Simulation summary

RhAuGe2 [R-3m]; r2SCAN; density of states at the Fermi level with spin-orbit coupling: 0.54 per eV per atom
Ba5CaTe6 [C2/m]; HSE06; theoretical energy gap: 2.3 eV
PdGa2Br8 [C2/m]; r2SCAN+rVV10; electric field gradient V$_{zz}$ at Ga: 7.30 ×10²¹ V/m²; η$_{Q}$(Ga): 0.81; size of the Ga NMR quadrupolar coupling C$_{Q}$: 30.2 MHz; highest ν$_{NQR}$(Ga): 16.7 MHz
Sc2Pd4GaSi [Amm2]; r2SCAN; Im ε$_{inter}$ at ħω = 3 eV: 13; Im ε$_{inter}$ at ħω = 5 eV: 8.0
In$_{2}$Mg$_{3}$Ba$_{4}$ [#12]; r2SCAN; normalized volume derivative of the magnetic moment, (V/M)(dM/dV): 0.82; K: 16.3 GPa
Cs3Sc2CrSe6 [C2/m]; r2SCAN+rVV10; m(Cr): 2.99 μB
RbZnRhF6 [Imma]; r2SCAN; electron density-of-states effective mass: 5.0 m_e; conduction-band effective DOS at room temperature: 2.8e+20 cm⁻³; energy offset of the second conduction band from the first: 0.78 eV; hole effective mass m$_{h}$*: 5.6 m_e; hole DOS effective mass: 9.8 m_e; effective valence band density of states (300 K): 7.7e+20 cm⁻³
C$_{24}$H$_{20}$N$_{4}$ [#121]; r2SCAN+rVV10; average volume per atom: 9 Å³/atom; vs experiment: volume = 9.42 Å³/atom (120 K, diffraction)
SnIrTi [#8]; r2SCAN; enthalpy of formation: -0.7 eV atom⁻¹
Ni$_{9}$Ti$_{2}$Si [#123]; r2SCAN; bulk resistivity times mean free path along the axis where the product is largest: 109 ×10⁻¹⁶ Ω m²
CuC$_{4}$N$_{10}$H$_{10}$Cl$_{2}$ [#2]; r2SCAN+rVV10 shifted to the HSE06 gap; refractive index at 589 nm for light polarized at 44° to b: 1.61; refractive index at 589 nm for light polarized at 45° to a: 1.82; refractive index at 11° from [001] at a wavelength of 589 nm: 1.84
Sn$_{2}$Pd$_{4}$YLa [#187]; r2SCAN; width of the photon-energy range with hyperbolic dispersion: 0.00 eV; average interband ε₂ between 800 and 2500 nm: 23